DFT results

* C54 RuAl₂: PBE unit-cell parameter a 4.738 Å, lattice constant b 8.053 Å, lattice constant c 8.835 Å; vs experiment: a = 8.011, b = 4.716, c = 8.788 Å (orthorhombic TiSi2 type, ceramic, powder XRD, on the paper's own axes)
* rhombohedral ReAg₂Cl₆ [R3̄, rhombohedral]: rev-vdW-DF2 unit-cell parameter a 6.509 Å, lattice constant c 16.74 Å; vs experiment: a = 6.573, c = 16.731 Å (293 K, diffraction)
* trigonal InGa₃Te₂S₂ [P3m1, trigonal], Sb_Te center (site 2 of 2), 1 in every 8 substituted: PBE+D3(BJ) unit-cell parameter a 3.888 Å, lattice constant c 16.46 Å, average distance from the impurity site to the 3 nearest atoms 2.670 Å, per-atom volume change ΔV/V0 -0.696 %
* rhombohedral Li₂Ag₂Cl₃Br [R3m, rhombohedral]: PBEsol unit-cell parameter a 3.787 Å, lattice constant c 37.25 Å, D_calc 4.478 g cm⁻³, average nearest-neighbor distance ⟨dNN⟩ 2.635 Å, minimum interatomic distance 2.574 Å
* monoclinic Ge₇S₂SeTe₄ [Cm, monoclinic]: PBE unit-cell parameter a 7.507 Å, lattice constant b 4.084 Å, lattice constant c 23.41 Å
* Mo2C [Pbcn], W substituting for Mo, 12.5% W: LDA unit-cell parameter a 4.691 Å, lattice constant b 5.970 Å, lattice constant c 5.149 Å, average distance from the impurity site to the 3 nearest atoms 2.086 Å, per-atom volume change ΔV/V0 0.100 %
* CaNi2P2 [I4/mmm]: PBEsol unit-cell parameter a 3.865 Å, lattice constant c 9.257 Å; vs experiment: a = 3.916, c = 9.363 Å
* monoclinic Cu₂In₂SeS₃ [C2, monoclinic], Zn_Cu center, 1 in every 8 substituted: PBEsol unit-cell parameter a 12.51 Å, lattice constant b 5.586 Å, lattice constant c 5.585 Å, average distance from the impurity site to the 4 nearest atoms 2.374 Å, per-atom volume change ΔV/V0 1.647 %
* rhombohedral elemental silver (Ag) [R3̄m, rhombohedral]: PBEsol unit-cell parameter a 2.850 Å, lattice constant c 21.29 Å, D_calc 10.76 g cm⁻³, average nearest-neighbor distance ⟨dNN⟩ 2.850 Å, minimum interatomic distance 2.850 Å; vs experiment: Ag (cubic close-packed, Fm-3m): density = 10.5 g/cm³
* rock salt titanium mononitride: PBE unit-cell parameter a 4.247 Å; vs experiment: a = 4.25 Å (rock-salt, annealed at 1700 C)
* Li2CoTiO4 [C2/m], Ni substituting for Li, 8.33% Ni: PBE unit-cell parameter a 9.916 Å, lattice constant b 2.942 Å, lattice constant c 5.114 Å, average distance from the impurity site to the 6 nearest atoms 2.115 Å, per-atom volume change ΔV/V0 0.102 %
* monoclinic HfNbAl₆ [C2/m, monoclinic], Fe_Al center (next to 8 Al, 3 Hf and 1 Nb), 1 in every 18 substituted: PBE unit-cell parameter a 9.550 Å, lattice constant b 3.881 Å, lattice constant c 7.812 Å, average distance from the impurity site to the 12 nearest atoms 2.820 Å, per-atom volume change ΔV/V0 -0.772 %
* CoCuAl [I4mm]: PBE unit-cell parameter a 2.868 Å, lattice constant c 8.742 Å, D_calc 6.904 g cm⁻³, average nearest-neighbor distance ⟨dNN⟩ 2.458 Å, minimum interatomic distance 2.427 Å
* Bi4Sb2Te9 [P-1], Sn substituting for Sb, 1 in 4: r2SCAN+rVV10 unit-cell parameter a 4.345 Å, lattice constant b 10.74 Å, lattice constant c 11.52 Å, average distance from the impurity site to the 6 nearest atoms 3.103 Å, per-atom volume change ΔV/V0 -0.572 %
* magnesium metasilicate (MgSiO₃), (001)-oriented film, ≈7-Å-thick layer: PBE unit-cell parameter a 4.978 Å, lattice constant b 6.976 Å, average nearest-neighbor distance ⟨dNN⟩ 1.822 Å, vertical height h between the lowest and highest atoms 6.546 Å
* orthorhombic tridymite (SiO2) [C2221], Ga substituting for Si, 25% Ga: PBE unit-cell parameter a 5.193 Å, lattice constant b 8.939 Å, lattice constant c 8.762 Å, average distance from the impurity site to the 4 nearest atoms 1.836 Å, per-atom volume change ΔV/V0 7.637 %
* half-Heusler NiMnSb [F4̄3m, cubic]: PBE unit-cell parameter a 5.901 Å, D_calc 7.607 g cm⁻³, average nearest-neighbor distance ⟨dNN⟩ 2.555 Å, minimum interatomic distance 2.555 Å; vs experiment: a = 5.922 Å (C1_b), density = 7530 kg/m³, or 7.53 g/cm³ (C1_b half-Heusler)
* C15 HfFe₂, Mo_Fe center, 1 in every 16 substituted: PBE unit-cell parameter a 7.032 Å, average distance from the impurity site to the 6 nearest atoms 2.519 Å, per-atom volume change ΔV/V0 1.644 %
* K2NiAs2 [C2/c], Cu substituting for Ni, 1 in 6: PBE unit-cell parameter a 6.629 Å, lattice constant b 14.28 Å, lattice constant c 5.749 Å, average distance from the impurity site to the 4 nearest atoms 2.488 Å, per-atom volume change ΔV/V0 0.434 %
* orthorhombic IrNi₂Cu [Pmmm, orthorhombic]: PBE unit-cell parameter a 2.613 Å, lattice constant b 3.614 Å, lattice constant c 5.148 Å, D_calc 12.74 g cm⁻³, average nearest-neighbor distance ⟨dNN⟩ 2.568 Å, minimum interatomic distance 2.563 Å
* orthorhombic ZrSnS₄ [Imma, orthorhombic]: LDA unit-cell parameter a 7.196 Å, lattice constant b 7.217 Å, lattice constant c 10.34 Å, D_calc 4.185 g cm⁻³, average nearest-neighbor distance ⟨dNN⟩ 2.535 Å, minimum interatomic distance 2.532 Å
* rhombohedral YSc₃AlN₅ [R3m, rhombohedral], O_N center (site 1 of 5), 1 in every 15 substituted: PBE unit-cell parameter a 3.191 Å, lattice constant c 39.00 Å, average distance from the impurity site to the 6 nearest atoms 2.339 Å, per-atom volume change ΔV/V0 -0.468 %
* orthorhombic SiGe [Pmna, orthorhombic], P_Ge center, doped with 25% phosphorus and biaxially strained by -3% in the (001) plane: PBEsol unit-cell parameter a 3.813 Å, lattice constant b 7.626 Å, lattice constant c 5.572 Å, average distance from the impurity site to the 4 nearest atoms 2.357 Å, per-atom volume change ΔV/V0 -1.929 %
* fcc Ir [Fm-3m]: r2SCAN unit-cell parameter a 3.853 Å; vs experiment: a = 3.839 Å
* hexagonal HCdOCl [P6₃mc, hexagonal]: PBEsol unit-cell parameter a 3.658 Å, lattice constant c 10.21 Å; vs experiment: a = 3.66, c = 10.27 Å (CdI2 type)
* trigonal Sc₂InN₃ [P3̄m1, trigonal], O_N center (next to 3 In and 3 Sc), 1 in every 12 substituted: PBEsol unit-cell parameter a 3.212 Å, lattice constant c 7.817 Å, average distance from the impurity site to the 6 nearest atoms 2.318 Å, per-atom volume change ΔV/V0 -0.097 %
* AlBN2 [Pmc21], Zn substituting for B, 1 in 16: r2SCAN unit-cell parameter a 2.845 Å, lattice constant b 5.030 Å, lattice constant c 4.591 Å, average distance from the impurity site to the 4 nearest atoms 1.961 Å, per-atom volume change ΔV/V0 2.086 %
* rhombohedral Al₂AsSb [R3m, rhombohedral], Sn_Sb center, 1 in every 7 substituted: PBEsol unit-cell parameter a 4.166 Å, lattice constant c 20.77 Å, average distance from the impurity site to the 4 nearest atoms 2.605 Å, per-atom volume change ΔV/V0 -0.143 %
* trigonal TiW₂ [P3̄m1, trigonal], Nb_Ti center, 1 in every 9 substituted: PBEsol unit-cell parameter a 4.438 Å, lattice constant c 2.749 Å, average distance from the impurity site to the 8 nearest atoms 2.736 Å, per-atom volume change ΔV/V0 0.363 %
* rhombohedral Hf₃ZrMo₈ [R3m, rhombohedral]: PBEsol unit-cell parameter a 5.307 Å, lattice constant c 25.99 Å
* orthorhombic TiNbO₄ [Pmma, orthorhombic], Ru_Ti center, 1 in every 4 substituted: r2SCAN unit-cell parameter a 3.830 Å, lattice constant b 5.804 Å, lattice constant c 9.386 Å, average distance from the impurity site to the 5 nearest atoms 2.063 Å, per-atom volume change ΔV/V0 -4.265 %
* PtSSe, P_S center in a sheet, 1 in every 12 substituted: PBEsol unit-cell parameter a 3.622 Å, vertical height h between the lowest and highest atoms 2.571 Å, average distance from the impurity site to the 3 nearest atoms 2.342 Å, relative change in area per atom 0.450 %